Simulation summary

Within HSE06@PBE, CaSe2 (space group I4/mmm) is found to have a calculated lowest direct band-gap energy E_dir of 1.097 eV.
cubic Mg2Sn was studied in DFT (r2SCAN), where its B_0 equals 47 GPa. Measurements on Mg2Sn (Fm-3m) find a bulk modulus of 41.3 GPa (Voigt average from measured stiffnesses).
Within DFT-PBE, CoNi4Si10 (space group C2/m) (+3% uniaxial strain along [010], other dimensions held) is found to have an average DOS within approximately ±0.4 eV of the Fermi level of 0.256 states/eV per atom, an energy difference ΔE with respect to the unstrained lattice of 8.853 meV/atom and a longitudinal stress in uniaxial tension (+) or compression (−) of 6.790 GPa.
Within DFT-PBEsol, PbTiO3 (space group P4mm) is found to have a calculated density of 8.035 g/cc, an average distance from each atom to its closest neighbor of 1.998 Å, a unit-cell parameter a of 3.872 Å, a unit-cell parameter c of 4.177 Å and a minimum Pb–neighbor distance d_min of 2.516 Å. Experimentally, it has a density of 7.9 g/cm³ (single crystal) and a = 3.905, c = 4.152 Å (tetragonal, 298 K).
HgZn2Sn (space group F-43m) was studied in PET-OMat-S (machine-learned potential), where its elastic modulus C11 equals 29.80 GPa, its elastic modulus C12 equals 44.87 GPa and its elastic modulus C44 equals -36.65 GPa.
Within MS2, a nanosheet of Bi2Te3 (+1% biaxial strain in its plane) is found to have an electron affinity χ of 4.56 eV.
AlB7As8 (space group Fmm2) was studied in r2SCAN+rVV10 (remark: doubtful: it includes the strain energy of another functional's geometry), where its enthalpy of formation equals 0.39 eV atom⁻¹.
Ta2NbPSe10 (space group Pmm2) was studied in SevenNet-l3i5 (machine-learned potential), where its volume per atom equals 26.5 Å³/atom.
ZrMoN2 (space group P-3m1) was studied in MACE-MPA-0 (machine-learned potential) (remark: without LO-TO splitting), where its ω_max(Γ) equals 478 cm^-1.
NiVTe4 (space group P21/m) (+1.2% uniaxial strain along [010]) was studied in MACE-MPA-0 (machine-learned potential), where its energy difference ΔE with respect to the unstrained lattice equals 0.367 meV/atom and its longitudinal stress in uniaxial tension (+) or compression (−) equals 0.387 GPa.
Within DFT-PBEsol, TiTa2Nb2N5 (space group C2/m) (+2% biaxial strain in the (010) plane) is found to have a unit-cell parameter a of 9.960 Å, a cell parameter along the b axis of 4.281 Å, a unit-cell parameter c of 7.011 Å, a calculated density of 10.40 g/cc, an average distance from each atom to its closest neighbor of 2.141 Å and a shortest center-to-vertex distance in the Ti coordination polyhedron of 2.140 Å.
Zr2Nb3C2N3 (space group R3m) (-1% biaxial strain in the (11-20) plane) was studied in DFT-PBEsol, where its calculated electronic band gap equals 0.00 eV.
Within PET-OMAD-S (machine-learned potential), ordered Zr0.5Ti0.5O2 (space group Cm) (+0.8% uniaxial strain along [010]) is found to have a volume per atom of 13.4 Å³/atom.
Within PET-MAD-S 1.6 (machine-learned potential), NbTiGeSi3 (space group C2) (remark: without LO-TO splitting) is found to have an ω_max(Γ) of 381 cm^-1.
Within MACE-MPA-0 (machine-learned potential), LuPtNiSi2 (space group I4mm) is found to have an enthalpy of formation of -0.83 eV atom⁻¹.
A sheet of HfZrS4 (+3% uniaxial strain in its plane, at right angles to a shortest lattice vector, other dimensions held) was studied in PBE0@PBE, where its calculated lowest direct band-gap energy E_dir equals 2.982 eV.
Within GW (G0W0@PBE), ordered PbZr0.5Ti0.5O3 (space group P4mm) is found to have a calculated lowest direct band-gap energy E_dir of 3.606 eV.
In2AlSb3 (space group Imm2) was studied in DFT (r2SCAN), where its volume per atom equals 33.2 Å³/atom.
Rb3Cl2I (space group P-6m2) was studied in DFT (LDA), where its calculated density equals 3.473 g/cc, its average distance from each atom to its closest neighbor equals 3.271 Å, its unit-cell parameter a equals 4.509 Å, its unit-cell parameter c equals 12.33 Å and its average first-shell bond length around the Rb site equals 3.372 Å.
Within TPSS, ordered AlP0.25As0.75 (space group Pm) is found to have a volume per atom of 22.6 Å³/atom.
Within hybrid DFT (HSE06), NaAgClI (space group P4/mmm) is found to have a calculated lowest direct band-gap energy E_dir of 4.008 eV.
Within DFT-PBE, VZn2Al (space group P4/mmm) (-3% biaxial strain in the (100) plane, other dimensions held) (remark: without LO-TO splitting) is found to have an ω_max(Γ) of 363 cm^-1.
ordered SnS1.5Se0.5 (space group P3m1) was studied in PBE+D3(BJ), where its unit-cell parameter a equals 3.708 Å, its unit-cell parameter c equals 11.78 Å, its calculated density equals 4.887 g/cc and its average distance from each atom to its closest neighbor equals 2.611 Å.
Within Stillinger-Weber (force field), ordered Cd0.25Zn0.75S0.5Te0.5 (space group Cmm2) (+2% biaxial strain in the (010) plane) is found to have a volume per atom of 25.9 Å³/atom.
Cs2AgSbCl6 double perovskite was studied in DFT (r2SCAN), where its calculated lowest direct band-gap energy E_dir equals 2.645 eV.
Within WC, ordered Mg0.5Zn0.5O (space group P3m1) is found to have a volume per atom of 11.8 Å³/atom.
Within DFT (r2SCAN), stishovite (SiO2) (space group P42/mnm) is found to have a calculated lowest direct band-gap energy E_dir of 6.512 eV. When it is measured, the optical gap is 8.75 eV (single crystal, 290 K, optical absorption threshold).
SrAg4Bi2 (space group R-3m) was studied in SevenNet-l3i5 (machine-learned potential), where its frequency of the lowest Γ-point optical mode (negative values denote imaginary frequencies) equals 15.11 cm^-1.
Within PET-OMAD-S (machine-learned potential), Ta3Al5 (space group P4/mmm) (remark: without LO-TO splitting) is found to have an ω_max(Γ) of 323 cm^-1.
Within DFT-PBEsol, HfMoO5 (space group Pm) (+1.5% biaxial strain in the (001) plane, other dimensions held) (remark: doubtful) is found to have a CBM effective mass of 1.25 m_e.
CoNiSi4 (space group R-3m) (+3% uniaxial strain along [0001]) was studied in MACE-MPA-0 (machine-learned potential), where its energy difference ΔE with respect to the unstrained lattice equals 7.707 meV/atom and its longitudinal stress in uniaxial tension (+) or compression (−) equals 5.943 GPa.
ordered W0.75Mo0.25O3 (space group P4) (-3% biaxial strain in the (100) plane) was studied in DFT-PBEsol, where its calculated lowest direct band-gap energy E_dir equals 0.817 eV.